First-principles data

| Compound | Symmetry | Case | Functional | Remark | Calculated E$_{gap}$ [eV] | measured |
|---|---|---|---|---|---|---|
| tetragonal HfZr$_4$Zn$_5$ | P4/mmm | +0.8% axial strain in the [100] direction | HSEsol+SOC | - | 0.00 | - |
| rhombohedral TiV$_3$C$_3$ | R3m | - | LDA | - | 0.00 | - |
| Zr2TiWN4 | C2/m | -1% biaxial strain in the (100) plane | PBEsol | - | 0.00 | - |
| tetragonal LaNbO$_4$ | I4$_1$/amd | in the unit cell of LuNbO$_4$ | DD-r²SCANH | - | 6.69 | unstrained LaNbO4 (monoclinic fergusonite, C2/c): band gap 4.35 eV (powder, UV-vis diffuse reflectance) |
| monoclinic PbSn$_4$MgSe$_6$ | P2/m | - | LAK | doubtful: so small a gap may close between the k-points | 0.09 | - |
| triclinic SnTeS$_4$ | P$\bar{1}$ | +0.5% biaxial strain parallel to (100) | revM11 | - | 5.92 | - |
| rhombohedral Mg$_3$Cd$_2$S$_5$ | R3m | - | HSE06 | - | 2.74 | - |
| hexagonal WNiP | P$\bar{6}$2m | -2.4% axial strain in the [0001] direction | HSE06 | - | 0.00 | - |
| V2RhPt | P4/mmm | - | GW (G0W0 from PBE) | - | 0.00 | - |
| rhombohedral NaBrF$_2$ | R$\bar{3}$m | -2.4% biaxial strain parallel to (0001) | WC | - | 1.22 | - |
| cubic NiAlPb | F$\bar{4}$3m | - | r2SCAN | - | 0.00 | - |
| monoclinic C$_{10}$H$_8$I$_2$N$_2$Pt | C2/c | at 2 GPa | DD-r²SCANH | - | 3.15 | - |
| LaYZn2Ga2 | P-3m1 | - | HSE06 | - | 0.00 | - |
| tetragonal Pt$_4$Pd$_5$ | I4/mmm | at 4 GPa | mTASK | - | 0.00 | - |
| hexagonal WTa$_2$S$_4$Se$_2$ | P$\bar{6}$m2 | -3% biaxial strain parallel to (0001) | HSE06+D3(BJ) | - | 0.00 | - |
| orthorhombic TlScO$_2$ | Ima2 | - | v2-sregTM | - | 2.73 | - |
| RhCo2Ni9 | P4/mmm | - | v2-sregTM | - | 0.00 | - |
| monoclinic C$_4$H$_8$N$_{12}$Se$_6$ | P2$_1$/c | - | HSEsol+SOC | - | 0.24 | - |
| rhombohedral TaSn$_2$S$_6$ | R$\bar{3}$ | shear strain of +2.25% between the [11$\bar{2}$0] and [0001] directions | HSE12s | - | 0.00 | - |
| Ru2Co2Ni3 | Cmmm | on the lattice of Fe2Co2Ni3 | HSE06 | - | 0.00 | - |
| fergusonite YNbO$_4$ | - | -2.25% biaxial strain parallel to (010) | rev-vdW-DF2 | - | 3.67 | unstrained YNbO4 (C2/c): optical gap 4.4 eV (luminescence excitation spectrum) |
| Ca4N2HCl | R-3m | - | HSE06 | - | 3.23 | - |
| W4Mo3 | I4/mmm | +1% uniaxial strain along [110] | r2SCAN | - | 0.00 | - |
| monoclinic Ag$_2$ZnIn$_2$S$_5$ | Cm | - | evGW0@r²SCAN | - | 1.27 | - |
| Nb2NiBi | P21/m | +1% biaxial strain in the (010) plane, other dimensions held | AM05 | - | 0.00 | - |
| hexagonal SrAuAs | P$\bar{6}$m2 | at 0.5 GPa | PBEsol | - | 0.00 | - |
| Ag2MgSnSTe3 | Cc | - | HSE06 | - | 0.86 | - |
| orthorhombic RuNiCo$_6$ | Pmm2 | - | BEEF-vdW | - | 0.00 | - |
| monoclinic C$_6$N$_4$ | P2$_1$/c | +0.8% biaxial strain parallel to (010) | HSE06+D3(BJ) | - | 3.01 | - |
| rhombohedral Sc$_4$InY$_2$N$_7$ | R$\bar{3}$m | at 4.5 GPa | HSE06 | - | 1.23 | - |
| Bi3SbSe2Te4 | Pm | -2% biaxial strain in the (010) plane | HSE06+D3 | - | 0.40 | - |
| orthorhombic Na$_2$SiS$_3$ | Cmc2$_1$ | - | mBJ | - | 4.42 | - |